Simulation summary

Sc₂CdO₄ [R3m, No. 160]; DFT-r2SCAN; calculated VBM–CBM gap: 2.68 eV
Mg₂ZnO₃ [I4/mmm, No. 139], uniaxial [110] strain of -1.2%; DFT (LDA); calculated VBM–CBM gap: 2.42 eV
AuSiAs [R3m, No. 160], uniaxial [112̄0] strain of -1.5%; DFT-PBEsol; calculated VBM–CBM gap: 0.27 eV
MgCdHg₂Se₄ [I4̄2m, No. 121], uniaxial [100] strain of +1.6%, laterally clamped; DFT-HSE06; calculated VBM–CBM gap: 1.03 eV
TaSiAs [P4/nmm, No. 129]; DFT-HSE06; calculated VBM–CBM gap: 0.00 eV
sodalite-type Mg₄P₆N₁₂S; DFT-r2SCAN; calculated VBM–CBM gap: 5.52 eV
L12 Co₃Al; DFT-PBEsol; calculated VBM–CBM gap: 0.00 eV
TaPtSe₃Te [Cm, No. 8], ε_biax = -3.6% in the (100) plane; rVV10; calculated VBM–CBM gap: 0.00 eV
ScAlN2 [P-4m2]; LC-ωPBE; calculated VBM–CBM gap: 8.50 eV
Y₂ZrAs₃ [I4/mmm, No. 139]; N12; calculated VBM–CBM gap: 0.00 eV
CaYSb [P4/nmm, No. 129]; DFT-HSE06; calculated VBM–CBM gap: 0.00 eV
dhcp palladium, uniaxial [112̄0] strain of -1.6%; DFT-HSE06; calculated VBM–CBM gap: 0.00 eV; vs expt.: unstrained Pd (phase not stated): band gap = 0 eV (a metal, no gap)
SbNO [Cc, No. 9], ε_biax = -0.5% in the (001) plane; DD-r²SCANH; calculated VBM–CBM gap: 3.69 eV
ScGa₂ [P2₁/m, No. 11]; DFT-HSE06; calculated VBM–CBM gap: 0.00 eV
LaNi2As2 [P-3m1]; DFT-HSE06; calculated VBM–CBM gap: 0.00 eV
Sc2HfO [Cmmm]; BLYP; calculated VBM–CBM gap: 0.00 eV
TiZnAl [Immm, No. 71]; vdW-DF3-opt2; calculated VBM–CBM gap: 0.00 eV
zircon scandium vanadate; DFT-HSE06; calculated VBM–CBM gap: 4.25 eV; vs expt.: optical gap = 3.49 eV (77 K, lowest band of the luminescence excitation spectrum)
rhombohedral perovskite LaCuO₃; TM; calculated VBM–CBM gap: 0.00 eV
GaNbO4 [I-4], -1% uniaxial strain along [110]; DFT-PBEsol; calculated VBM–CBM gap: 5.11 eV
Ca₂MgY [P4mm, No. 99]; mBEEF; calculated VBM–CBM gap: 0.00 eV
NaAuBaSe₂ [P2/c, No. 13], lattice parameters set to NaAuPbSe₂ values; revTPSS; calculated VBM–CBM gap: 1.87 eV
Ga5P4Sb [I-4m2]; DFT-r2SCAN; calculated VBM–CBM gap: 1.06 eV
Zn₇S₂Se₂Te₃ [C2/m, No. 12], lattice parameters set to Sn₇S₂Se₂Te₃ values; DFT-HSE06; calculated VBM–CBM gap: 0.49 eV